Q: What does GGA-PBEsol give for In2Ga5Sb4As3 (Cm)?
A: The V/N is 27.5 Å^3/atom.

Task: estimate the r²SCAN result for AuBiOS (Cmme).
Answer: V/N 18.4 Å^3/atom

Task: estimate the r²SCAN result for NaRbBi2S4 (C2) (remark: without LO-TO splitting).
Answer: top zone-centre optical mode 284 cm^-1

Task: estimate the GGA-PBEsol result for Al4P2BiSb (P-4m2) (remark: doubtful: the gap is so narrow that the bands may be inverted).
Answer: harmonic average of the effective mass of holes over crystal directions 0.187 m_e

Q: What does GGA-PBEsol give for Hg2Pb2SSeTe2 (Cmm2)?
A: The calculated bandgap is 0.00 eV.

Q: What does PET-OMat-S (machine-learned potential) give for CsScSe2 (R3m)?
A: The formation energy per atom is -1.56 eV/atom.

Q: What does GGA-PBEsol give for MnAlF5 (Immm)?
A: The lowest zone-center optical phonon frequency (negative if imaginary) is 35.49 cm^-1.

Q: What does optPBE-vdW give for ZnY2O4 (Fd-3m)?
A: The V/N is 14.6 Å^3/atom.

Q: What does r2SCAN+SOC give for WNbC2 (Pmm2) (keeping the WMoC2 lattice)?
A: The density of states within about 0.2 eV of the Fermi energy is 0.555 states/eV per atom and the average electron speed at the Fermi level is 3.963 10⁵ m/s.

Task: estimate the GGA-PBEsol result for calcium titanate-type magnesium aluminate (under uniaxial strain of +1% in the [001] direction, other dimensions fixed).
Answer: calculated bandgap 4.94 eV

Q: What does GGA-PBEsol give for Al4CO4 (aluminum tetraoxycarbide) (Cmc2_1) (+1% biaxial strain parallel to (001)) (remark: without LO-TO splitting)?
A: The top zone-centre optical mode is 879 cm^-1.

Q: What does MACE-MPA-0 (machine-learned potential) give for CaMgS2O8 (P-3m1)?
A: The Voigt–Reuss–Hill shear modulus is 29.57 GPa, the polycrystalline Young's modulus (Hill) is 77.61 GPa, the elastic stiffness c11 is 132.7 GPa, the elastic stiffness c12 is 72.41 GPa, the elastic stiffness c13 is 33.38 GPa and the elastic stiffness c33 is 97.15 GPa.

Q: What does GGA-PBEsol give for Sc2Co3Ga (R-3m) (+0.5% strain applied along the [1-100] axis)?
A: The V/N is 13.6 Å^3/atom.

Task: estimate the PBEsol+D3(BJ) result for Sn2Pb3Si3 (Cmm2) (-1% biaxial strain parallel to (001)).
Answer: density of states within about 0.2 eV of the Fermi energy 0.182 states/eV per atom

Q: What does r2SCAN+D3(BJ)-ATM give for ε1-copper germanide (-0.5% strain applied along the [001] axis)?
A: The density of states within about 0.2 eV of the Fermi energy is 0.260 states/eV per atom, the energy relative to the unstrained structure is 0.054 meV atom⁻¹ and the tension-positive uniaxial stress is -0.533 GPa.

Task: estimate the evGW0@PBEsol result for Sc2InN3 (I4/mmm).
Answer: calculated direct band gap 1.742 eV

Task: estimate the GGA-PBEsol result for Ag2Se (silver selenide) (P2_12_12_1).
Answer: max. Γ phonon freq. (computed cell) 186.1 cm^-1

Task: estimate the DFT-LDA result for Na2TeO4 (sodium tellurate) (I4/mmm) (remark: doubtful: it includes the strain energy of another functional's geometry).
Answer: formation energy per atom -1.63 eV/atom
As measured, Na2TeO4 (phase not stated) has a formation enthalpy of -1270.7 kJ/mol (298 K).

Q: What does GGA-PBEsol give for BaRh3B2 (P6/mmm) (ε_biax = +2% in the (0001) plane, all other strains zero)?
A: The lowest zone-center optical phonon frequency (negative if imaginary) is 78.40 cm^-1.

Task: estimate the HSE result for ordered Sc0.625Ga0.375N (Immm) (keeping the Sc5Al3N8 lattice).
Answer: calculated bandgap 1.73 eV

Task: estimate the optB88-vdW result for Ga2TeSe (R3m) (+1.5% biaxial strain in the (0001) plane).
Answer: calculated bandgap 0.22 eV
In the lab, GaTe0.5Se0.5 (alloy, monoclinic, C2/m) shows a band gap of 1.8 eV (nanostructure, photoluminescence).

Task: estimate the r²SCAN result for TlYTe2 (R3m).
Answer: calculated direct band gap 1.947 eV

Q: What does r²SCAN give for Ta2W4Mo (R-3m) (under uniaxial strain of +1.6% in the [0001] direction, other dimensions fixed) (remark: without LO-TO splitting)?
A: The top zone-centre optical mode is 236 cm^-1.

Q: What does PET-OMat-S (machine-learned potential) give for Sr4GeTe5 (I4/mmm) (remark: without LO-TO splitting)?
A: The top zone-centre optical mode is 150 cm^-1.

Q: What does mBEEF give for CsNa4CuO2Se (P4/mmm)?
A: The harmonic average of the effective mass of holes over crystal directions is 0.720 m_e.

Task: estimate the GGA-PBEsol result for ZnGeO3 (zinc metagermanate) (R-3) (keeping the ZnHfO3 lattice) (remark: doubtful).
Answer: static dielectric constant κ 58.5

Task: estimate the SCAN+rVV10 result for LiNiBr4 (I-4) (remark: not the ground state; doubtful: it relaxed to a cell whose proportions differ from the given one's by over 8%).
Answer: effective mass of electrons 2.40 m_e

Q: What does rVV10 give for Hf2ZrSSe5 (Cm) (-1% biaxial strain parallel to (001))?
A: The energy relative to the unstrained structure is 2.131 meV atom⁻¹ and the average of the two in-plane principal stresses (tension taken as positive) is -1.364 GPa.

Q: What does HSE give for Rb2Ba2AsSb (P4mm)?
A: The calculated bandgap is 1.27 eV.

Task: estimate the LDA (VWN) result for SrGaP (P4/nmm).
Answer: calculated bandgap 0.00 eV

Task: estimate the r²SCAN result for Ba2GaNbO6 (Fm-3m).
Answer: V/N 13.1 Å^3/atom

Task: estimate the HSE result for Ba2Zn2As2O (I4/mmm).
Answer: density of states within about 0.2 eV of the Fermi energy 0.134 states/eV per atom